{"compound": "HfZr₃O₈", "space_group": "Immm", "system": "(010)-oriented surface, 10.4 Å film", "method": "PBE", "ionization potential (IP) [eV]": 6.91}
{"compound": "molybdenum", "system": "(111)-oriented surface, 4.6 Å film", "experiment": "work function 4.55 eV (bcc, single crystal, (111) face)", "method": "revPBE", "remark": "doubtful", "E_vac − E_F [eV]": 3.26}
{"compound": "HfNi2Si2", "space_group": "I4/mmm", "system": "Au substituting for Ni, 1 in 10", "method": "PBE", "remark": "doubtful: it includes the strain energy of another functional's geometry", "ΔE_sub [eV]": 1.59}
{"compound": "InGa₅PSb₅", "space_group": "Pmm2", "system": "Si_Ga defect (site 1 of 5), 10% Si", "method": "PBEsol", "a [Å]": 4.285, "lattice parameter b [Å]": 4.349, "unit-cell edge length c [Å]": 17.93, "average bond length at the dopant site (4 nearest neighbors) [Å]": 2.472, "relative variation of the volume per atom [%]": -0.467}
{"compound": "CaLaSn", "space_group": "P63/mmc", "system": "neutral Sn-on-Ca antisite, 36-atom cell", "method": "PBE", "DOS within ~0.4 eV of E_F [states/eV per atom]": 0.731}
{"compound": "WSeTe", "space_group": "R3m", "system": "ultrathin sheet, 4 layers", "method": "PBE+D3(BJ)", "mean NN distance [Å]": 2.604, "thickness between the outermost atoms [Å]": 23.39, "avg. interlayer spacing [Å]": 6.626}
{"compound": "HfSnSi₂O₈", "space_group": "I4̄m2", "method": "PBE", "remark": "doubtful: it includes the strain energy of another functional's geometry", "enthalpy of mixing ΔH_mix from the I41/amd end members HfSiO₄ and SnSiO₄ [meV/atom]": -5.069}
{"compound": "zirconium monogermanide", "space_group": "Fm3̄m", "system": "(001)-oriented surface, 16.2 Å film", "method": "PBE", "remark": "doubtful: it includes the strain energy of another functional's geometry", "surface formation energy [J/m2]": 0.84}
{"compound": "zinc-blende aluminum nitride", "system": "(110)-oriented surface, 4.6 Å film", "experiment": "AlN (F-43m): smallest direct gap 5.93 eV (film, spectroscopic ellipsometry)", "method": "PBE+D3(BJ)", "calculated minimum direct band gap [eV]": 2.161}
{"compound": "Ta2O5", "space_group": "Cmmm", "system": "(010) surface, 6.6 Å film", "method": "SevenNet-0+D3(BJ) (machine-learned potential)", "surface formation energy [J/m2]": 0.84}
{"compound": "KNaI₂", "space_group": "R3̄m", "method": "PBEsol", "θ_D from elastic constants [K]": 144.1}
{"compound": "zinc-blende GaSb", "space_group": "F-43m", "system": "Sn substituting for Ga, 25% Sn", "method": "PBE", "a [Å]": 6.392, "average bond length at the dopant site (4 nearest neighbors) [Å]": 2.900, "relative variation of the volume per atom [%]": 8.787}
{"compound": "Bi₂Sb₂S₃Te₃", "system": "Hf_Sb defect (site 1 of 2) in a sheet, 1 in 4", "method": "PBE", "ΔE_sub [eV]": -2.40}
{"compound": "rutile VO2", "space_group": "P42/mnm", "system": "(100) surface, 13.6 Å film", "experiment": "VO2 (P21/c): work function 4.81 eV", "method": "PBE", "E_vac − E_F [eV]": 5.62}
{"compound": "Tl₂VCS", "space_group": "P6̄m2", "system": "(112̄0)-oriented surface, 5.1 Å film", "method": "LDA", "remark": "doubtful", "net magnetization [μB/atom]": 0.19}
{"compound": "Mg2HfGeO6", "space_group": "Cm", "method": "PBEsol", "mean nearest-neighbor distance d_NN(Ge) [Å]": 1.793, "mean nearest-neighbor distance d_NN(Hf) [Å]": 1.899}